Simulation summary

lisitsynite (KBSi₂O₆), at 4.5 GPa
functional: PBEsol
volume: 11 Å³ per atom
measured: KBSi2O6 (P212121) at ambient pressure: volume 12.23 Å³/atom (diffraction)

GaAl3P4 [Cm]
functional: PBE0
calculated smallest direct gap: 3.343 eV

AgGaOSe [Pmm2]
functional: LDA
remark: doubtful: it includes the strain energy of another functional's geometry
formation energy: -0.4 eV per atom

PbSe (lead monoselenide) [F-43m]
functional: PBE+U
remark: doubtful: the cell is unstable against strain in DFT
elastic constant C11: 34.30 GPa
elastic constant C12: 30.28 GPa
elastic constant C44: -4.91 GPa

VO₂ (vanadium(IV) oxide) [Imma], non-spin-polarized
functional: LDA
remark: doubtful: it includes the strain energy of another functional's geometry
energy relative to the ferromagnetic start: 57.73 meV per V atom

MoZrTi₂Si₄ [Pmmm], lattice parameters set to HfZrTi₂Si₄ values
functional: PBEsol
mean distance to the nearest neighbour: 2.641 Å
mean distance from the Mo site to its 12 nearest neighbours: 2.858 Å

RhCoPt₂ [C2/m], +2% strain along [001], no Poisson relaxation
functional: PBE
density of states within about 0.2 eV of the Fermi level: 1.363 states/eV per atom
mean Fermi velocity: 2.998 10⁵ m/s
spin polarisation near the Fermi level: -22.62 %
largest spin moment on one atom: 2.020 μB

ZrPtGe [F-43m], at 6 GPa
functional: GW (G0W0@PBE)
calculated smallest direct gap: 2.603 eV

Co₃Pd₂Ni₂ [R3m]
functional: PET-OMat-S (machine-learned potential)
remark: without LO-TO splitting
highest zone-center phonon: 267 cm⁻¹

BaFe₂S₄ [I4/m], -0.5% axial strain in the [001] direction
functional: MACE-MPA-0 (machine-learned potential)
volume: 21 Å³ per atom

YFeO3 [Pm-3m]
functional: PBE
formation energy: -2.2 eV per atom

Ge4WZrO8 [P2/m]
functional: PBEsol
remark: doubtful
density of states within about 0.4 eV of the Fermi level: 0.240 states/eV per atom

cubic PbTiO3 [Pm-3m], started as Pmmm
functional: PBE
remark: doubtful: it includes the strain energy of another functional's geometry
energy relative to the P4mm structure: 35.63 meV/atom

Fe (elemental iron) [Fm-3m]
functional: PBEsol
remark: doubtful
bulk modulus: 320 GPa
measured: Fe (cubic): bulk modulus 173.1 GPa

LuScO₃ (lutetium scandium oxide) [P3m1]
functional: SevenNet-0 (machine-learned potential)
remark: without LO-TO splitting
highest zone-center phonon: 550 cm⁻¹

cubic sodium tetraselenoantimonate, (001) biaxial strain, ε = -2.4%
functional: PBE
remark: without LO-TO splitting
highest zone-center phonon: 244 cm⁻¹

Ru2GeSi [P21], at 4.5 GPa
functional: PBEsol
longest distance from Si to its first shell of neighbours: 2.973 Å
change in volume: -1.974 %

Y₂InGaS₆ [P-6m2]
functional: r2SCAN
formation energy: -1.5 eV per atom

α-aluminium trifluoride, at 6 GPa
functional: WC
remark: doubtful
hole mass (harmonic mean over directions): 5.091 m_e

Li₆BiSbO₈ [P2]
functional: PBEsol
remark: doubtful
hole mass (harmonic mean over directions): 1.895 m_e

TiTaRuCo₅ [Pmm2]
functional: LDA
calculated band gap: 0.0 eV

Pb2HfTiO6 [I4mm]
functional: PBEsol
calculated band gap: 2.2 eV

La3Ti2N3O4 [I-4m2]
functional: PBEsol
hole mass (harmonic mean over directions): 0.566 m_e

ordered Sn₀.₅Ge₀.₅O [Cmc2₁], at 4 GPa
functional: rev-vdW-DF2
longest distance from Sn to its first shell of neighbours: 2.415 Å
change in volume: -9.768 %